DFT results

With PBEsol, we obtain for ruthenium monoaluminide (RuAl) [Pm-3m] (held under 4 GPa hydrostatic compression) a unit cell dimension a of 2.960 Å. As measured, RuAl (Pm-3m) at ambient pressure has a = 2.992 Å (quoted from Fleischer et al.).
With LDA, we obtain for a rutile cell of 8 TiO₂ formula units with 1 Ti replaced with Al and 1 H inserted interstitially (coherent epitaxial (101) film on IrO₂, most stable of the arrangements tested, P1 structure, in the ideal rutile frame) (remark: not checked against measurements; for one orientation of the dopants) a unit-cell dimension a of 4.661 Å, a unit-cell dimension b of 4.366 Å, a lattice constant c of 2.919 Å, a V_f.u. of 29.70 Å3 and a greatest deviation of any interaxial angle from 90° of 0.6 deg.
With HSE06, we obtain for wurtzite-type Ga₀.₇₅Sc₀.₂₅N with gadolinium substituted on 12.5% of the cation sites (fully relaxed, single Ga₃₀Sc₁₂Gd₆N₄₈ SQS) (remark: not checked against measurements) an a-axis length of 3.371 Å and a c of 5.225 Å.
Calculations on rutile-structured TiO₂ with 2 gadolinium substituted for titanium and 1 missing oxygen atom per 16 formula units (minimum-energy configuration among those examined, no residual stress, sp. gr. P1, rutile parent-cell axes (a ≤ b)) with LDA (remark: not checked against measurements; the rutile cell is partly reconstructed; the rutile cell can't hold a distortion that may lower it) yield a unit-cell dimension a of 4.590 Å, a unit-cell dimension b of 4.616 Å, a lattice constant c of 3.023 Å, a V_f.u. of 31.98 Å3 and a greatest deviation of any interaxial angle from 90° of 3.0 deg.
With PBEsol, we obtain for nonpolar layered hexagonal AlN in which the layers are held flat and indium substitutes for 8.33% of the cations by filling neighboring basal layers in sequence (Al₄₄In₄N₄₈ supercell, zero stress) (remark: not checked against measurements) an a-axis length of 3.337 Å and a c of 4.239 Å.
With r2SCAN+rVV10, we obtain for wurtzite-type AlN with gadolinium substituted on 8.33% of the cation sites (film orientation (0001), +2% biaxial strain, Al₄₄Gd₄N₄₈ simulation cell, one quasi-random structure) (remark: not checked against measurements) an a-axis length of 3.232 Å and a c of 4.964 Å.
Calculations on the wurtzite polymorph of ZnO ((0001) film, +3% epitaxial strain) with r2SCAN+rVV10 (remark: not checked against measurements) yield an a-axis length of 3.322 Å and a c of 5.020 Å.
Calculations on CrB-type calcium monosilicide (c < a < b setting) with RPBE yield a unit cell dimension a of 4.593 Å, a unit cell dimension b of 10.870 Å and a lattice constant c of 3.930 Å. Measurements on it find a = 4.59, b = 10.795, c = 3.91 Å (diffraction, on the paper's own axes).